First-principles data

With DFT-PBE, we obtain for cubic MnZn (space group Pm-3m) (+2% biaxial strain in the (110) plane, other dimensions held) a net spin moment of 1.42 μ_B/atom.

Calculations on Heusler Co2GeMn with DFT-PBEsol yield a net spin moment of 1.25 μ_B/atom. Experiment gives it a saturation moment per atom of 1.21 μB (L2_1).

With DFT-PBEsol, we obtain for a 2D sheet of Br2CoO2Ti (-2% uniaxial strain in its plane, at right angles to a shortest lattice vector) a net spin moment of 0.50 μ_B/atom.

Calculations on orthorhombic Hf2KO6Ti (space group Amm2) with revTPSS yield a net spin moment of 0.10 μ_B/atom.

Calculations on Na8MnP4 (space group Fd-3m) with DFT-PBE yield a net spin moment of 0.00 μ_B/atom.

With DFT-PBE, we obtain for MnSiCO (space group Cm) a net spin moment of 0.00 μ_B/atom.

With DFT-PBE, we obtain for rhombohedral LiFePO4 (LFP) (space group R-3) (+4.5% biaxial strain in the (0001) plane) (remark: not the ground state) a net spin moment of 0.00 μ_B/atom. In experiments on unstrained LiFePO4 (orthorhombic olivine, Pnma), the saturation moment per atom is 0.6286 μB (single crystal, in a saturating field, 5 K, pulsed-field magnetization).

Calculations on hexagonal Br2MnN2V (space group P-6m2) (+1.5% biaxial strain in the (0001) plane) with DFT (LDA) yield a net spin moment of 0.86 μ_B/atom.

Calculations on orthorhombic HfNbO8Ti2 (space group Cmm2) (+3% shear strain between [100] and [001]) with DFT-PBEsol yield a net spin moment of 0.07 μ_B/atom.

With DFT-PBEsol, we obtain for NaMg14V (space group P-6m2) (+1.6% biaxial strain in the (0001) plane) a net spin moment of 0.20 μ_B/atom.

With PBE+U, we obtain for Cr8Ag5O16 (space group P-1) a net spin moment of 0.72 μ_B/atom.

With revTPSS, we obtain for Fe3CoNi (space group R3m) a net spin moment of 1.96 μ_B/atom.